Computed values

Q: What does optB88-vdW give for Lu2Ir3Ga intermetallic (#166)?
A: The density of electronic states g(E) within roughly 0.2 eV on either side of the Fermi level is 0.544 states/eV per atom.

Q: What does r2SCAN give for carbon subsulfide (#64) (at 0.5 gigapascals)?
A: The computed energy band gap is 2.14 eV.

Q: What does PBEsol give for V3Mo5 intermetallic (#123) (at 12 gigapascals)?
A: The lowest q = 0 optical phonon frequency ν_opt (minus sign if imaginary) is 75.09 1/cm.

Task: estimate the PBEsol result for Y2RuSi (Amm2).
Answer: average volume per atom 21.2 A^3/atom

Task: estimate the LDA (VWN) result for PdInSn intermetallic (#186).
Answer: density of electronic states g(E) within roughly 0.2 eV on either side of the Fermi level 0.370 states/eV per atom

Task: estimate the optB88-vdW result for WTiSi2 (P21/m).
Answer: formation energy -0.29 eV/atom

Task: estimate the MS-B86bl result for cesium copper carbide (CsCuC2) (#131) (under uniaxial strain of -0.75% in the [110] direction).
Answer: average volume per atom 29.9 A^3/atom

Q: What does PBEsol+DMFT give for Ni2RhAl intermetallic (#123)?
A: The computed energy band gap is 0.00 eV.

Task: estimate the r2SCAN result for barium indate (#121).
Answer: computed smallest direct gap 2.373 eV
In experiments on Ba2In2O5 (Ima2), the optical gap is 2.94 eV (at an unstated temperature, by diffuse reflectance spectroscopy, on a polycrystal).

Q: What does PET-OMat-S (machine-learned potential) give for chalcopyrite copper gallium sulfide (under uniaxial strain of -2% in the [110] direction)?
A: The lowest q = 0 optical phonon frequency ν_opt (minus sign if imaginary) is 75.36 1/cm.

Q: What does PBEsol give for GdGaAl3 intermetallic (#42)?
A: The density of electronic states g(E) within roughly 0.4 eV on either side of the Fermi level is 0.772 states/eV per atom, the DOS spin polarization near E_F is -42.59 %, the highest Γ-point phonon frequency of the simulation cell is 391.7 1/cm and the largest atomic spin magnetic moment is 6.947 Bohr magnetons.

Task: estimate the HSE06 result for barium strontium magnesium phosphide (BaSrMgP2) (#8).
Answer: computed energy band gap 1.76 eV

Task: estimate the MACE-MPA-0 (machine-learned potential) result for Hf3CO2 (#71) (remark: doubtful: the cell is unstable against strain in DFT).
Answer: arithmetic mean of the Voigt and Reuss shear moduli 55.89 GPa, Young's modulus E in the Hill approximation 153.5 GPa, Hill-averaged Poisson ratio 0.373, longitudinal acoustic velocity (polycrystalline average) 4.605 km s⁻¹, transverse sound velocity v_t of the polycrystalline aggregate 2.071 km s⁻¹ and θ_D from elastic constants 301.2 K

Task: estimate the r2SCAN result for cadmium boride (Cd2B) (#164) (constrained to the Mg2B lattice).
Answer: computed energy band gap 0.00 eV

Task: estimate the r2SCAN result for InGa2BP4 (R3m) (+0.5% biaxial strain in the (0001) plane).
Answer: computed smallest direct gap 0.335 eV

Q: What does r2SCAN give for thallium bismuth fluoride (TlBiF6) (#166) (remark: doubtful: two programs disagree under PBEsol; without LO-TO splitting)?
A: The highest Γ-point phonon frequency is 541 1/cm.

Task: estimate the PBEsol result for RbGeAs (#156).
Answer: average volume per atom 28.4 A^3/atom

Task: estimate the rVV10 result for vacancy-ordered double perovskite cesium zirconium bromide.
Answer: arithmetic mean of the Voigt and Reuss shear moduli 8.00 GPa, Young's modulus E in the Hill approximation 20.74 GPa, highest Γ-point phonon frequency of the simulation cell 215.3 1/cm, Hill-averaged Poisson ratio 0.296, longitudinal acoustic velocity (polycrystalline average) 2.502 km s⁻¹ and transverse sound velocity v_t of the polycrystalline aggregate 1.346 km s⁻¹

Task: estimate the BLYP result for Y5GaN6 (P2/m).
Answer: harmonic mean of the directional hole effective masses 0.397 m0

Task: estimate the r2SCAN result for Ba2AgMg intermetallic (#38).
Answer: average volume per atom 40.6 A^3/atom

Q: What does LDA give for barium strontium oxide (BaSrO4) (#47) (SL with (m, n) = (1, 1))?
A: The average volume per atom is 15.9 A^3/atom.

Q: What does r2SCAN give for lithium tantalum bismuth oxide (Li2TaBiO6) (#146) (ε_biax = +0.5% in the (0001) plane)?
A: The lattice constant a is 5.238 Å, the c lattice constant is 13.96 Å, the D_calc is 7.505 g/cc, the average nearest-neighbor distance ⟨d_NN⟩ is 1.978 Å, the shortest Ta–neighbor distance in the first coordination shell is 1.942 Å and the distance from tantalum to the furthest atom in its first coordination sphere is 2.036 Å.

Task: estimate the PET-OMat-S (machine-learned potential) result for lanthanum phosphide (La2P) (#58).
Answer: formation energy -0.97 eV/atom

Task: estimate the PBEsol result for delafossite AgAlO2 (R-3m) (-1% biaxial strain in the (0001) plane).
Answer: total energy per atom referenced to zero strain 2.905 meV/atom and mean in-plane stress σ_∥ (positive = tensile) -3.920 GPa